| formula | symmetry | system | functional | remark | result | measured |
|---|---|---|---|---|---|---|
| Bi₃Sb | R3m | substitutional Ge on the Sb site (Ge_Sb), biaxial ε∥ = +1.5% on (0001), 14.3% Ge | GGA-PBEsol | - | length of lattice vector a 4.546 Å; unit-cell parameter c 22.56 Å; average distance from the dopant site to its 6 nearest neighbors 3.077 Å; atomic volume change ΔΩ/Ω0 -0.231 % | - |
| Hf3S2Se2Te2 | C2/m | - | rev-vdW-DF2 | - | average volume per atom 27 Å^3/atom | - |
| phenacite-type Ge₃N₄ | - | substitutional Sb on the Ge site (Sb_Ge), 1-in-12 replacement | PET-OMat-S (machine-learned potential) | - | substitutional energy 2.8 eV | - |
| wurtzite InP | P6₃mc | - | HSE06@PBE | - | calculated bandgap 1.1 eV | InP (P63mc): band gap 1.42 eV (nanostructure, 300 K, photoluminescence) |
| SnSi₅C₆ | P31m | (101̄0) facet, 14.3 Å thin film | GGA-PBE | - | nearest-neighbor distance averaged over all atoms 1.882 Å; height difference between the highest and lowest nuclei in the film 13.17 Å; shortest interatomic distance d_min 1.766 Å | - |
| orthorhombic PdS₂ | Pbca | neutral S-on-Pd antisite defect (S_Pd), 24 atoms per supercell | rev-vdW-DF2 | - | average nearest-neighbor outward relaxation at the defect site 0.095 Å; maximum host-atom displacement 0.134 Å | - |
| MgCl₂ | Pna2₁ | - | r²SCAN | - | density 1.866 g/cm³; nearest-neighbor distance averaged over all atoms 2.338 Å; length of lattice vector a 6.664 Å; b lattice parameter 8.115 Å; unit-cell parameter c 6.268 Å; average distance from Mg to its 4 nearest neighbors 2.343 Å | MgCl2 (hexagonal, R-3m): density 2320 kg/m³ (298 K) |
| GeSi2 | P1 | - | GGA-PBEsol | - | length of lattice vector a 3.895 Å; b lattice parameter 6.747 Å; unit-cell parameter c 10.29 Å | - |
| Ni₅Pd | C2/m | (1 0 0) facet, 15.1 Å thin film | GGA-PBEsol | - | net spin moment 0.6 μB per atom | - |
| ordered Hf₀.₇₅Zr₀.₂₅Se₂ | P2/m | 2D sheet, 2-layer-thick film | PBE+D3(BJ) | - | nearest-neighbor distance averaged over all atoms 2.669 Å; thickness between the outermost atoms 9.268 Å; mean interlayer distance 6.091 Å | - |
| Ga₃In₃Se₅Te | Cm | 2D sheet, 1-layer-thick film | PBE+D3(BJ) | - | electron effective mass m* 0.18 mₑ | - |
| GeO₂ | - | slab cut parallel to the (001) plane, thickness ~11 Å, S replacing the outermost O atoms | GGA-PBE | - | E_vac − E_VBM 6.9 eV | - |
| CrB-type NiB | - | (0 0 1) facet, 10.4 Å thin film | GGA-PBE | doubtful: it includes the strain energy of another functional's geometry | surface energy γ 2.5 J/m² | - |
| PbSiGe₂ | P3m1 | - | GGA-PBE | doubtful | density of states within about 0.4 eV of the Fermi energy 0.117 states/eV per atom | - |
| Ta6SnGe | Pm-3 | neutral Ge vacancy, 32-atom cell, from the pure elements | GGA-PBEsol | - | E_form 4.9 eV | - |
| CoVB₂ | I4̄m2 | (1 0 0) facet, 4.4 Å thin film | PET-OMat-S (machine-learned potential) | - | surface energy γ 3.5 J/m² | - |
| Bi₃SbTe₆ | Cm | - | PBE+D3(BJ) | - | calculated direct gap Eg,dir 0.172 eV | - |
| CuSb2GaSe5 | P3m1 | sheet, 2 layers | PBE+D3(BJ) | - | density of states within about 0.2 eV of the Fermi energy 0.204 states/eV per atom | - |
| SnSrO₂ | P2₁/m | - | HSE06@PBE | - | calculated bandgap 2.6 eV | - |
| TiAl3-type InPd₃ | - | - | GGA-PBEsol | - | length of lattice vector a 4.085 Å; unit-cell parameter c 7.495 Å; density 11.53 g/cm³; nearest-neighbor distance averaged over all atoms 2.772 Å; shortest interatomic distance d_min 2.772 Å | a = 4.1, c = 7.476 Å |
| AlGaInSb₃ | P1 | - | r²SCAN | - | calculated maximum bandgap in the neighbourhood of the Fermi energy 0.548 eV; calculated energy of the lowest unoccupied state relative to the highest occupied state 0.548 eV | - |
| beta-Si₃N₄ | - | neutral vacancy on the Si sublattice (V_Si), Si-rich case, periodic cell with 42 atoms | GGA-PBEsol | - | E_form 12.0 eV | - |
| ordered Hf₀.₅Zr₀.₅Si | P2₁/m | (0 1 0) facet, 7.6 Å thin film | GGA-PBE | - | surface energy γ 1.8 J/m² | - |
| LuYSe₂F₂ | R3̄m | (112̄0) facet, 4.0 Å thin film | GGA-PBE | - | surface energy γ 0.4 J/m² | - |
| Ta₃HfC₄ | Pm3̄m | substitutional O on the C site (O_C) (next to 2 Hf and 4 Ta), 1-in-16 replacement | r²SCAN | - | length of lattice vector a 4.503 Å; average distance from the dopant site to its 6 nearest neighbors 2.368 Å; atomic volume change ΔΩ/Ω0 0.182 % | - |
| cadmium thiogallate (Ga₂CdS₄) | - | substitutional Zn on the Ga site (Zn_Ga) (site 2 of 2), 1-in-10 replacement | revPBE | doubtful: a missing or small moment may come from starting with too little spin, or none | total magnetization of the cell 0.000 μ_B; largest local spin magnetic moment μ_spin 0.000 μ_B | - |
| ordered ZnS₀.₅Se₀.₅ | P3m1 | - | Stillinger-Weber (force field) | - | average volume per atom 21 Å^3/atom | - |
| NiPtZr₂ | P2₁/m | (0 1 0) facet, 8.4 Å thin film | GGA-PBE | - | density of states within about 0.2 eV of the Fermi energy 0.906 states/eV per atom | - |
| In₂Al₂BP₅ | Cm | (0 1 0) facet, 7.7 Å thin film | r²SCAN | - | nearest-neighbor distance averaged over all atoms 2.221 Å; height difference between the highest and lowest nuclei in the film 6.671 Å; shortest interatomic distance d_min 1.931 Å | - |
| Al₆GaScN₈ | C2/m | neutral vacancy on the Al sublattice (V_Al) (site 2 of 3), 48 atoms per supercell, pure elements as reference | GGA-PBEsol | - | E_form 7.6 eV | - |
| Al₂GaP₃ | Imm2 | - | HSE06@PBE | - | calculated direct gap Eg,dir 2.633 eV | - |
| InCuSSe | R3m | neutral Cu self-interstitial (Cuᵢ), 28 atoms per supercell, pure elements as reference | GGA-PBE | - | E_form 1.3 eV | - |